{"compound": "polar orthorhombic HfO2 (space group 29) with cation-site Yb at 18.8% and compensating O vacancies on 4.69% of the O sublattice", "system": "stress-free, one quasi-random Hf26Yb6O61 cell", "method": "DFT-r2SCAN", "remark": "not checked against measurements; the polar phase is strongly distorted; a more distorted form of the stress-free polar phase is lower", "cell length a [angstrom]": 5.216, "b [angstrom]": 5.084, "lattice constant c [angstrom]": 5.134}
{"compound": "B2 MgAg", "space_group": "Pm-3m, #221", "method": "DFT-r2SCAN", "cell length a [angstrom]": 3.3033, "measured": "a = 3.31 Å (β, cP2)"}
{"compound": "LaIn3", "space_group": "Pm-3m", "method": "DFT-PBEsol", "cell length a [angstrom]": 4.706, "measured": "a = 4.732 Å"}
{"compound": "TiO2 (anatase, 16 f.u.) with 1 of the Ti sites occupied by Zn and 1 of the O sites vacant", "system": "lowest arrangement found, stress-free, space group Pm, the ideal anatase cell's axes a ≤ b", "method": "DFT-PBEsol", "remark": "not checked against measurements", "a-axis length [angstrom]": 3.742, "lattice constant b [angstrom]": 3.804, "lattice parameter c [angstrom]": 9.737, "formula-unit volume [Å³]": 34.65, "maximum angular distortion of the unit cell from 90° [deg]": 0.4}